Volume, by material and method

Cd(NO3)(OH)·H2O (Pbca). Calculations give 10.5 Å³/atom with HSE06+D3 and 10.05 Å³/atom with r²SCAN+rVV10. Measurements give 10.44 Å³/atom (diffraction).

LaRh3B2 (P6/mmm). Calculations give 13.35 Å³/atom with PBEsol, 13.93 Å³/atom with SevenNet-0 (machine-learned potential), 13.52 Å³/atom with r²SCAN+rVV10, 13.8 Å³/atom with PBE, 13.97 Å³/atom with BEEF-vdW, 13.9 Å³/atom with SevenNet-l3i5 (machine-learned potential), 13.64 Å³/atom with r2SCAN and 13.93 Å³/atom with MACE-MPA-0 (machine-learned potential). In the lab it is 13.63 Å³/atom (diffraction).

monoclinic LaPO4. Calculations give 12.65 Å³/atom with PBEsol, 12.7 Å³/atom with r²SCAN+rVV10, 13.1 Å³/atom with LAK, 12.26 Å³/atom with LDA, 13.17 Å³/atom with PBE, 12.79 Å³/atom with r²SCANh, 12.86 Å³/atom with r2SCAN and 12.86 Å³/atom with PBE0. Measurements give 12.79 Å³/atom (diffraction), 12.66 Å³/atom (diffraction) and 12.74 Å³/atom (diffraction).

rhombohedral Bi2Te3 (R-3m). Calculations give 36.91 Å³/atom with PBE, 36.39 Å³/atom with PBE0, 36.36 Å³/atom with HSE06, 35.82 Å³/atom with PET-OMat-S (machine-learned potential), 36.29 Å³/atom with r²SCANh, 35.06 Å³/atom with r²SCAN+U+rVV10, 33.63 Å³/atom with PBE+D3(BJ) and 36.55 Å³/atom with r2SCAN. Measurements give 33.87 Å³/atom (diffraction) and 33.95 Å³/atom (diffraction).